Compound & Space group & Case & Theory & Remark & Result & measured \\
\hline
trigonal GaAlNP & #156 & - & LDA & without LO-TO splitting & highest Γ-point phonon frequency 556 1/cm & - \\
rhombohedral Sb$_{2}$OSeTe & #160 & - & PBE+D3(BJ) & doubtful: the gap is so narrow that the bands may be crossed or inverted & computed lowest direct bandgap 0.755 eV & - \\
monoclinic Ti$_{3}$WSi$_{8}$ & #8 & - & PBE & - & computed VBM–CBM gap 0.0 eV & - \\
alpha-titanium & #194 & under biaxial strain of -0.5% in the (0001) plane & PBE & without LO-TO splitting & highest Γ-point phonon frequency 180 1/cm & - \\
indium mononitride & - & - & PBEsol & - & Hill shear modulus 53.98 GPa; Hill-averaged Young's modulus 143.0 GPa; elastic stiffness constant C$_{11}$ 214.9 GPa; elastic stiffness constant C$_{12}$ 107.1 GPa; elastic stiffness constant C$_{13}$ 88.86 GPa; elastic stiffness constant C$_{33}$ 222.6 GPa & C12 104 GPa (298 K); InN (P63mc): C11 225 GPa (film, grazing-incidence inelastic x-ray scattering), C13 108 GPa (film, grazing-incidence inelastic x-ray scattering), C33 265 GPa (film, grazing-incidence inelastic x-ray scattering) \\
tetragonal Sr$_{2}$SnTiO$_{6}$ & #87 & - & r²SCAN & doubtful: it includes the strain energy of another functional's geometry & formation enthalpy -3.0 eV per atom & - \\
ZrSSe & - & ultrathin sheet, +0.5% equibiaxial in-plane strain & PBE & - & elastic strain energy 0.560 meV atom⁻¹; mean in-plane 2D stress (positive = tensile) 0.432 N/m & - \\
cubic PdNiSi & #216 & - & PBEsol & - & formation enthalpy -0.2 eV per atom & - \\
orthorhombic Ag$_{3}$CuIn$_{8}$ & #21 & - & RPBE & - & formation enthalpy 0.0 eV per atom & - \\
L12 LaSn3 & Pm-3m & +0.75% uniaxial strain along [001] & PBEsol & - & minimum optical phonon frequency ω$_{min}$ at the Γ point (imaginary modes negative) 58.06 1/cm & - \\
ZnB2CGe & Pmn21 & - & PET-OMat-S (machine-learned potential) & - & B$_{0}$ 96 GPa & - \\
FePdNi2 & R3m & - & EAM (force field) & without LO-TO splitting & highest Γ-point phonon frequency 283 1/cm & - \\
monoclinic Co$_{3}$NiGe$_{2}$ & #6 & - & MACE-MPA-0 (machine-learned potential) & - & Hill shear modulus 73.45 GPa; Hill-averaged Young's modulus 195.6 GPa; Poisson's ratio (Hill) 0.332; longitudinal wave speed c$_{L}$ in a polycrystal 5.674 km s⁻¹; aggregate shear-wave velocity V$_{S}$ 2.846 km s⁻¹; θ$_{D}$ from elastic constants 419.6 K & - \\
trigonal MgZnO$_{2}$ & #156 & ε_[0001] = -1.5%, uniaxial & PBEsol & - & atomic volume 12 Å³ per atom & - \\
Ga$_{4}$Te$_{2}$SeS & - & ultrathin sheet, uniaxially strained by +2% along a shortest lattice vector, transverse dimensions unchanged & HSE06@PBE & - & computed lowest direct bandgap 2.205 eV & - \\
orthorhombic B$_{3}$PAs$_{2}$ & #44 & - & r²SCAN & - & minimum optical phonon frequency ω$_{min}$ at the Γ point (imaginary modes negative) 190.8 1/cm & - \\
rhombohedral InAlSb$_{2}$ & #160 & under biaxial strain of +1.5% in the (0001) plane & MACE-MPA-0 (machine-learned potential) & - & minimum optical phonon frequency ω$_{min}$ at the Γ point (imaginary modes negative) 40.96 1/cm & - \\
ZnSiN2 & R3m & - & PBE+D2 & - & atomic volume 11 Å³ per atom & - \\
monoclinic NaScZn$_{4}$N$_{4}$ & #10 & - & r²SCAN & - & atomic volume 11 Å³ per atom & - \\
rhombohedral AlB$_{5}$N$_{6}$ & #155 & +2% (0001) biaxial strain, out-of-plane dimension fixed & revPBE+D3(BJ) & - & orientationally averaged effective hole mass (harmonic average) 1.019 m0 & - \\
monoclinic HgMnF$_{5}$ & #14 & - & PBE+U & - & atomic volume 15 Å³ per atom & - \\
orthorhombic WTiO$_{4}$ & #65 & - & PBE & without LO-TO splitting & highest Γ-point phonon frequency 655 1/cm & - \\
beta-NaFeO2-type zinc germanium dinitride & - & - & PBEsol & doubtful: it includes the strain energy of another functional's geometry & ΔE relative to R3m -187.0 meV atom⁻¹ & - \\
T2-MgAl$_{2}$C$_{2}$ & #164 & under biaxial strain of -1.6% in the (11-20) plane & LDA & - & electron effective mass m* 0.36 m0 & - \\